Simulation summary

| crystal | symmetry | case | theory | remark | result | measured |
|---|---|---|---|---|---|---|
| (10-10)-oriented YPt<sub>2</sub>Ge surface | P6<sub>3</sub>/mmc | 15.0 Å slab | r2SCAN+SOC | doubtful | average DOS within approximately ±0.2 eV of the Fermi level 0.379 states/eV per atom | - |
| ScNbB<sub>3</sub> | Cmcm | - | PET-MAD-S 1.6 (machine-learned potential) | without LO-TO splitting | highest Γ-point phonon frequency 691 cm-1 | - |
| (11-20)-oriented SrMgPd<sub>4</sub>Sn<sub>2</sub> surface | R-3m | 9.0 Å slab | HSE06 | - | E<sub>vac</sub> − E<sub>F</sub> 4.0 eV | - |
| In<sub>7</sub>P<sub>3</sub>As<sub>4</sub> | Imm2 | neutral antisite As on the In sublattice (site 2 of 4), 28-atom simulation cell | LDA | - | calculated gap between the highest occupied and lowest unoccupied levels 0.000 eV | - |
| BiSeI | P21/m | sheet, 2 layers | HSE12 | - | calculated direct gap E<sub>g</sub>,dir 2.682 eV | BiSeI (Pnma): smallest direct gap = 1.39 eV (film, room-temperature photoluminescence peak) |
| (110)-oriented FePd<sub>2</sub>Au surface | P4/mmm | 3.9 Å slab | rMS-RPBEl | - | magnetic moment per atom 1.0 μB per atom | - |
| La2ZnO2 | I4/mmm | neutral La interstitial, 25-atom cell | r2SCAN | - | average DOS within approximately ±0.4 eV of the Fermi level 0.486 states/eV per atom | - |
| ordered Mg<sub>0.5</sub>Zn<sub>0.5</sub>O | Pm | N at the O position (site 2 of 6), 1-in-16 replacement | r2SCAN | - | energy of substitution 5.6 eV | - |
| (100)-oriented Sc<sub>4</sub>TiN<sub>4</sub> surface | I4/m | 3.5 Å slab | HISS | - | ionization potential 2.5 eV | - |
| TiCuAl<sub>2</sub> | P1 | - | rev-vdW-DF2 | - | average DOS within approximately ±0.4 eV of the Fermi level 0.645 states/eV per atom | - |
| HfZrTi2N4 | P4/mmm | neutral N vacancy (next to 4 Hf and 2 Ti), 32-atom cell | r2SCAN | - | average DOS within approximately ±0.4 eV of the Fermi level 0.429 states/eV per atom | - |
| (11-20)-oriented Rh<sub>2</sub>CoAl surface | P3m1 | 6.7 Å slab | r2SCAN | - | surface energy γ 2.1 J/m2 | - |